Simulation summary

InS (I4/mcm), on the lattice of InSe by PBEsol -> mean nearest-neighbour distance 2.722 Å, mean distance between the sulfur site and the 2 closest atoms 2.508 Å
O4TaTi (I-4m2) by PBE -> net magnetization 0.13 μB per atom
perovskite AlCTi3 by WC -> average DOS within approximately ±0.2 eV of the Fermi level 0.588 states/eV per atom
Hg3S2Se (P3m1), P = 4 GPa by PBE -> cell parameter a 4.192 Å, cell length c 10.30 Å, density ρ 7.886 g/cm³, mean nearest-neighbour distance 2.549 Å
2H-tungsten diselenide, -1% biaxial strain parallel to (0001) by PBE+D3(BJ) (remark: without LO-TO splitting) -> top zone-centre optical mode 308 cm^-1; vs observed: unstrained WSe2 (P63/mmc): highest zone-centre phonon = 310 cm⁻¹ (resonant Raman scattering)
Mo5W3 (C2), -1.2% biaxial strain parallel to (001) by PBEsol -> average DOS within approximately ±0.2 eV of the Fermi level 0.561 states/eV per atom, average in-plane normal stress (+ tensile, − compressive) -6.255 GPa
NbMnB4 (Pmmm), +3% uniaxial strain along [010] by LDA -> net magnetization 0.00 μB per atom
AlN4Sc2Y (I4/mmm) by PBEsol -> bulk elastic modulus 201 GPa
ScGaAl2P4 (P4/mmm), +3% biaxial strain in the (001) plane by r2SCAN -> strain perpendicular to the (001) plane -1.823 %
AgPbAs (P42/mmc), at 1.5 GPa by r2SCAN+SOC -> average DOS within approximately ±0.2 eV of the Fermi level 0.243 states/eV per atom
C3MoTaV (P3m1) by PBE -> Fermi-level density of states 0.519 states/eV per atom
silicon carbide (P3m1) by PBE -> E_f -0.27 eV/atom; vs observed: SiC (phase not stated): formation enthalpy = -0.338 eV/atom (298 K, marked uncertain)
cubic cesium lead bromide by GW (G0W0@PBE) -> calculated Eg^dir 2.580 eV
RuIrGa2 (P4/mmm) by PET-OMat-S (machine-learned potential) (remark: without LO-TO splitting) -> top zone-centre optical mode 238 cm^-1
lithium oxide (Pn-3m) by r2SCAN -> hole effective mass (harmonic mean over directions) 2.110 m₀
MoSSe (P-3m1) by PBE+D3(BJ) -> cell parameter a 3.211 Å, cell length c 12.40 Å, density ρ 6.212 g/cm³, mean nearest-neighbour distance 2.444 Å
Sb2SnTe4 (R-3m), +1.6% biaxial strain parallel to (0001) by rev-vdW-DF2 -> cell parameter a 4.436 Å, cell length c 40.75 Å, density ρ 6.260 g/cm³, mean nearest-neighbour distance 3.100 Å, shortest Te–neighbor distance in the first coordination shell 3.047 Å, d_max from Te to its first coordination shell 3.216 Å; vs observed: unstrained Sb2SnTe4 (R-3m): a = 4.298, c = 41.43 Å (powder, synchrotron X-ray diffraction); unstrained Sb2SnTe4 (trigonal, R-3m): density = 6.493 g/cm³ (calculated from lattice parameters)
In2SSe2 (P-3m1), -1% biaxial strain parallel to (0001) by r2SCAN+D3(BJ) -> strain-induced change in total energy 2.153 meV/atom, average in-plane normal stress (+ tensile, − compressive) -1.376 GPa
Cl4HgMg (P-4m2), P = 1 GPa by B3LYP -> calculated E_gap 3.69 eV
manganese sulfide (Cmc21) by r2SCAN -> calculated E_gap 2.44 eV
Co7Ge6Ti4 (Im-3m), P = 6 GPa by LDA -> average DOS within approximately ±0.4 eV of the Fermi level 0.644 states/eV per atom
O6PbSrZr2 (Pmm2) by PW91 (remark: doubtful: it includes the strain energy of another functional's geometry) -> E_f -2.97 eV/atom
MoS8W3 (P-6m2), (0001) in-plane biaxial strain of -4.5%, no out-of-plane cell relaxation by GFN1-xTB (tight binding) -> strain-induced change in total energy 54.90 meV/atom, average in-plane normal stress (+ tensile, − compressive) -12.57 GPa
MgO4Zn3 (Cm), under uniaxial strain of +1% in the [001] direction by PBE -> electron effective mass 0.21 m₀